Calculated properties

Q: What does DFT-LDA give for CaCdF4 (space group R-3m, #166) (biaxially strained by +0.75% in the (10-10) plane) (remark: doubtful)?
A: The hole mass (harmonic mean over directions) is 3.744 m_e.

Task: estimate the r2SCAN meta-GGA result for a 2D sheet of BaIn2Te4 (fixed BaBi2Te4 cell) (remark: doubtful).
Answer: hole mass (harmonic mean over directions) 0.389 m_e

In the lab, unstrained SiO2 (C2/c) shows a volume of 12.67 Å³/atom (298 K, diffraction).
Q: What does GGA-PBEsol give for moganite (silicon dioxide) ([001] axis strained uniaxially by +1%)?
A: The volume is 13 Å³ per atom.

Q: What does CHGNet 0.3.0 (machine-learned potential) give for CoPd (space group Pm-3m, #221)?
A: The volume is 13 Å³ per atom.

Q: What does GW (G0W0 from PBEsol) give for AuAlC2O6 (space group R-3, #148)?
A: The calculated smallest direct gap is 3.563 eV.

When ZrO2 (P21/c) is measured, the band gap is 5.5 eV.
Task: estimate the MS2 result for anatase-type zirconium dioxide (space group I4_1/amd, #141).
Answer: calculated band gap 4.2 eV

Q: What does MS2 give for ThCr2Si2-type BaPd2As2 (space group I4/mmm, #139) (I4/mmm starting geometry)?
A: The density of states within about 0.2 eV of the Fermi level is 0.422 states/eV per atom.

Task: estimate the GGA-PBE result for Ge6SSe2Te3 (space group C2/m, #12) (external pressure of 3 GPa).
Answer: longest distance from Se to its first shell of neighbours 2.804 Å and change in volume -4.919 %

Task: estimate the rVV10 result for HfPdS4 (space group P2/m) (remark: without LO-TO splitting).
Answer: top optical phonon 327 cm⁻¹

Task: estimate the DFT-LDA result for LuRu3B2 (space group P6/mmm, #191) ((0001)-plane biaxial strain: +3%, cell clamped out of plane).
Answer: density of states within about 0.2 eV of the Fermi level 0.682 states/eV per atom

Task: estimate the GW (G0W0 from PBE) result for half-Heusler ScPtSb (space group F-43m, #216).
Answer: calculated band gap 0.8 eV

Q: What does GGA-PBEsol give for AgCuCd (space group Imma, #74)?
A: The lattice constant a is 4.961 Å, the lattice constant b is 5.522 Å, the lattice constant c is 7.194 Å, the density is 9.566 g/cm³, the mean distance to the nearest neighbour is 2.664 Å and the shortest distance from Ag to its first shell of neighbours is 2.584 Å.

Task: estimate the PET-OMAD-S (machine-learned potential) result for AgCd (space group Pm-3m).
Answer: bulk modulus 90 GPa

Task: estimate the GGA-PBEsol result for NiW2 (space group Fm-3m, #225) (fixed NiCu2 cell).
Answer: net moment 0.0 μB per atom

Q: What does DFT-LDA give for Sr2SnTiO6 (space group P4/mmm, #123) (external pressure of 12 GPa)?
A: The calculated smallest direct gap is 3.351 eV.

Q: What does GGA-PBEsol give for LiHg3O2 (space group R-3m)?
A: The energy of formation is -0.4 eV per atom.